Simulation summary

| Compound | Symmetry | experimental value | Method | Remark | Result |
|---|---|---|---|---|---|
| Si2Se | Cmce | - | HSE06 | - | computed least direct gap 0.68 eV |
| Tb2SnS5 | Pbam | - | HSE06 | 4f levels left out | computed least direct gap 0.98 eV; computed band gap with spin-orbit coupling 0.92 eV |
| FeCr2O4 | I4_1/amd | FeCr2O4 (Fddd): band gap 2.5 eV (single crystal, 10 K, optical conductivity onset from reflectivity) | r²SCAN+U | - | computed least direct gap 1.98 eV |
| Mg3CdS4 | R-3m | - | HSEsol | - | computed least direct gap 3.28 eV; computed band gap with spin-orbit coupling 2.80 eV; density 3.65 g/cm³; energy above competing phases 37 meV/atom |
| MgInON | Pca2_1 | - | HSE06 | - | computed least direct gap 2.02 eV; computed band gap with spin-orbit coupling 1.96 eV; density 5.10 g/cm³; energy above competing phases 183 meV/atom |
| Rb2Se3 | Cmc2_1 | - | HSE06 | - | computed least direct gap 1.67 eV |
| Bi2MgSnO6 | R3 | - | HSE06 | - | computed least direct gap 4.48 eV; computed band gap with spin-orbit coupling 3.80 eV |
| Ag4HgGe2S7 | Cc | - | HSE06 | - | computed least direct gap 1.68 eV; computed band gap with spin-orbit coupling 1.62 eV |
| CsMoBr6 | R-3m | - | r²SCAN+U+rVV10 | - | computed least direct gap 0.12 eV; computed band gap with spin-orbit coupling 0.00 eV |
| LiGaSn2Se6 | Cc | - | HSEsol | - | computed least direct gap 2.36 eV; computed band gap with spin-orbit coupling 2.28 eV; density 4.49 g/cm³; energy above competing phases 44 meV/atom |
| InSbTe2 | R3m | - | HSE06 | - | computed least direct gap 0.53 eV |
| CuGaGeS4 | I-4 | - | HSE06 | - | computed least direct gap 2.75 eV; computed band gap with spin-orbit coupling 2.74 eV |
| ZnCrO4 | Cmcm | - | HSE06 | - | computed least direct gap 3.34 eV |
| Ra5Ta4O15 | P-3m1 | - | HSE06 | - | computed least direct gap 4.65 eV; computed band gap with spin-orbit coupling 4.45 eV |
| Li2Ti4O9 | P-3c1 | - | HSE06 | - | computed least direct gap 4.77 eV; density 3.87 g/cm³; energy above competing phases 14 meV/atom |
| MgZnSi2P4 | I-4 | - | HSE06 | - | computed least direct gap 2.02 eV |
| SrTiN2 | P4/nmm | band gap 1.63 eV (polycrystal, optical absorption edge) | HSE06 | - | computed least direct gap 1.96 eV |
| ZnAlPS | R3m | - | HSEsol | - | computed least direct gap 3.01 eV; density 3.27 g/cm³; energy above competing phases -5 meV/atom |
| chalcopyrite LiGaSe2 | - | band gap 3.4 eV (powder, optical band gap) | HSE06 | - | computed least direct gap 3.23 eV |
| Zn2InSbO6 | R3 | - | HSE06 | - | computed least direct gap 3.09 eV; computed band gap with spin-orbit coupling 3.08 eV |
| AgGa2AsSe2 | I-4m2 | - | HSE06 | - | computed least direct gap 0.87 eV |
| HgCd4S5 | R3m | - | r2SCAN | - | computed least direct gap 0.94 eV |
| beta-Al2TiO5 | Cmcm | density 3.67 g/cm³ (orthorhombic, 298 K) | HSE06+D3 | - | computed least direct gap 5.13 eV; density 3.81 g/cm³; energy above competing phases 36 meV/atom |
| CdInAsS | R3m | - | HSE06 | - | computed least direct gap 0.89 eV |
| HgCdO2 | C2/m | - | HSE06 | - | computed least direct gap 1.99 eV; computed band gap with spin-orbit coupling 2.00 eV |
| ZnBeS2 | I-42d | - | HSE06 | - | computed least direct gap 4.14 eV; density 3.41 g/cm³; energy above competing phases 18 meV/atom |
| MgCdSe2 | Pmn2_1 | - | HSE06 | - | computed least direct gap 2.40 eV; computed band gap with spin-orbit coupling 2.31 eV |
| CaMg5Bi4 | P-3m1 | - | HSE06 | - | computed least direct gap 0.68 eV |
| K2SeO4 | P21/c | - | HSE06 | - | computed least direct gap 3.78 eV |
| BaMg2Al2N4 | Cm | - | r²SCANh | - | computed least direct gap 3.56 eV; computed band gap with spin-orbit coupling 3.33 eV; density 4.28 g/cm³; energy above competing phases 6 meV/atom |
| KBaYB6O12 | R3 | - | HSE06 | - | computed least direct gap 7.14 eV |
| Ca2CdAs2 | Cmc2_1 | band gap 1.0 eV (UV/vis absorption) | HSE06 | - | computed least direct gap 1.57 eV |